{"formula": "LiAgF₃", "sg": "#2", "xc": "r²SCAN", "volume per atom [Å^3/atom]": 13.1}
{"formula": "AgSnTe2", "sg": "I41/amd", "xc": "r²SCAN", "volume per atom [Å^3/atom]": 28.0}
{"formula": "Sr2CoOsO6", "sg": "P-1", "xc": "r²SCAN", "volume per atom [Å^3/atom]": 12.4}
{"formula": "W₃P", "sg": "#82", "xc": "r²SCAN", "volume per atom [Å^3/atom]": 14.6}
{"formula": "CsBaFe4As4", "sg": "Cmmm", "xc": "r²SCAN", "volume per atom [Å^3/atom]": 22.6}
{"formula": "Ba₄FeO₅", "sg": "#47", "xc": "r2SCAN+U", "volume per atom [Å^3/atom]": 19.1}
{"formula": "Na₂TiO₃", "sg": "#15", "xc": "r²SCAN", "volume per atom [Å^3/atom]": 10.6}
{"formula": "D022 VPt₃", "sg": "#139", "xc": "r²SCAN", "volume per atom [Å^3/atom]": 14.7, "experiment": "volume = 14.36 Å³/atom (diffraction)"}
{"formula": "Na₂CdS₂", "sg": "#72", "xc": "r2SCAN+rVV10", "volume per atom [Å^3/atom]": 23.1}
{"formula": "TlCdO₂Cl", "sg": "#12", "xc": "HSE", "volume per atom [Å^3/atom]": 18.1}
{"formula": "FeCoPt₂", "sg": "#123", "xc": "r2SCAN+rVV10", "volume per atom [Å^3/atom]": 13.5}
{"formula": "Ba₄ZnFe₄O₁₁", "sg": "#82", "xc": "r2SCAN+U", "volume per atom [Å^3/atom]": 15.9}
{"formula": "Cs₂TlTaS₄", "sg": "#121", "xc": "r2SCAN+rVV10", "volume per atom [Å^3/atom]": 33.2}
{"formula": "CsAuClF₂", "sg": "#139", "xc": "r²SCAN", "volume per atom [Å^3/atom]": 25.9}
{"formula": "MnP (manganese phosphide)", "sg": "#225", "xc": "r²SCAN", "volume per atom [Å^3/atom]": 15.6, "experiment": "MnP (Pnma): volume = 12.34 Å³/atom (diffraction)"}
{"formula": "GaSbO4", "sg": "Pnc2", "xc": "r2SCAN+rVV10", "volume per atom [Å^3/atom]": 10.5}
{"formula": "SrFe₄Al₈", "sg": "#139", "xc": "r²SCAN", "volume per atom [Å^3/atom]": 15.3}
{"formula": "ZrV₂H₅", "sg": "#141", "xc": "r²SCAN", "volume per atom [Å^3/atom]": 7.7}
{"formula": "Zr₃TiCo₄", "sg": "#229", "xc": "r²SCAN", "volume per atom [Å^3/atom]": 15.8}
{"formula": "ZnMoTeO6", "sg": "P21212", "xc": "r²SCAN", "volume per atom [Å^3/atom]": 13.2, "experiment": "volume = 13.16 Å³/atom (293 K, diffraction)"}
{"formula": "LiCuO", "sg": "I4/mmm", "xc": "GGA-PBE", "volume per atom [Å^3/atom]": 11.7, "experiment": "volume = 11.50 Å³/atom (diffraction)"}
{"formula": "YbNiIn2", "sg": "Cmcm", "xc": "r²SCAN", "volume per atom [Å^3/atom]": 20.7, "experiment": "volume = 21.08 Å³/atom (diffraction)"}
{"formula": "YHf9Re3Os", "sg": "P63/mmc", "xc": "r²SCAN", "volume per atom [Å^3/atom]": 20.4}
{"formula": "KCoFeO₄", "sg": "#1", "xc": "r2SCAN+U", "volume per atom [Å^3/atom]": 14.3}